Calculated properties

1. ZrWSSe3 (P3m1): hybrid DFT (HSE06) computed band gap 0.0 eV
2. Hf3GeO8 (P-43m): DD-RSH-CAM computed band gap 7.1 eV
3. zinc-blende BeS (F-43m), -1.5% biaxial strain in the (111) plane: optPBE-vdW computed band gap 3.2 eV [experimental value: unstrained BeS (F-43m): band gap = 5.5 eV]
4. BaMgAu2Ga (I-4m2): MS-PBEl computed band gap 0.0 eV
5. WMoRhCu (Pmmm), lattice fixed to that of WMoRhPt: hybrid DFT (HSE06) computed band gap 0.0 eV
6. CsMgSbBr6 (P312), at 1.5 GPa: HISS computed band gap 4.0 eV
7. Pd2NiAl3 (P4/mmm): HSE12s computed band gap 0.0 eV
8. Ba2IrZnO6 (Fm-3m), +2% biaxial strain in the (001) plane, other dimensions held: hybrid DFT (HSE06) (remark: not the ground state) computed band gap 1.6 eV
9. MgRuO4 (Pnc2), +1.6% isotropic strain within the (001) plane: hybrid DFT (HSE06) (remark: doubtful: it relaxed to a cell whose proportions differ from the given one's by over 8%) computed band gap 0.9 eV
10. ScSBr (C2/m): HSE06+D3(BJ) computed band gap 3.0 eV
11. Rb2SiGeH6 (Pm): r2SCANh+SOC computed band gap 3.0 eV
12. Ba2TiNbO6 (Fm-3m), external pressure of 6 GPa: MN12-L computed band gap 0.0 eV
13. SrCa2Mg6Sb6 (P-31m): sX-LDA computed band gap 1.1 eV
14. WPd2 (Immm): AM05 computed band gap 0.0 eV
15. MgRhNiIn (F-43m): hybrid DFT (HSE06) computed band gap 0.0 eV
16. Cd3HgZn2Te3Se3 (Cm): HSEsol computed band gap 1.0 eV
17. RhAsSe (P2_13), +1.5% biaxial (111) strain at constant perpendicular cell length: MN12-SX computed band gap 1.7 eV
18. CaInGeH (P3m1): PBE0 computed band gap 1.5 eV
19. chalcopyrite CdGeAs2 (I-42d), +3% uniaxial deformation along [110], cell otherwise fixed: B1WC (remark: doubtful) computed band gap 0.4 eV [experimental value: unstrained CdGeAs2 (I-42d): band gap = 0.53 eV]
20. MgZn2As2 (P-3m1): DD-RSH-CAM+SOC computed band gap 0.6 eV
21. Li2TeO3 (P321): hybrid DFT (HSE06) computed band gap 3.9 eV
22. Nb8Tl (Fmmm): rev-vdW-DF2 computed band gap 0.0 eV
23. AlB3P2Sb2 (Cmm2), at 6 GPa: DFT-LDA computed band gap 0.0 eV
24. AgCu (Pm-3m), lattice fixed to that of PdCu: HSE12s computed band gap 0.0 eV
25. InGaTe2 (P3m1), +1.2% biaxial strain in the (0001) plane: HSEsol computed band gap 0.6 eV
26. wurtzite-kesterite Ag2ZnSiS4, -3% [001] uniaxial strain: HISS computed band gap 3.6 eV [experimental value: unstrained Ag2ZnSiS4 (Pc): optical gap = 3.28 eV (at an unstated temperature, by diffuse reflectance spectroscopy)]
27. ordered Sc0.75Al0.25N (Pm-3m): WC computed band gap 0.3 eV
28. A15 V3Ga, -1.5% isotropic strain within the (001) plane: DFT-LDA computed band gap 0.0 eV [experimental value: unstrained V3Ga (Pm-3n): band gap = 0 eV (a metal, no gap)]
29. BC8 Si, external pressure of 3 GPa: DFT (r2SCAN) computed band gap 0.0 eV [experimental value: Si (BC8, Ia-3) at ambient pressure: band gap = 0.03 eV (direct)]
30. LiNbPtZn (F-43m): revM11 computed band gap 5.3 eV
31. PbSi2Ge2 (Cm): HSE12s (remark: doubtful) computed band gap 0.2 eV
32. MgVI4 (R-3m), +1.2% [11-20] uniaxial strain: PBE0 (remark: doubtful: the k-points may have missed a band edge, or a crossing of bands) computed band gap 4.4 eV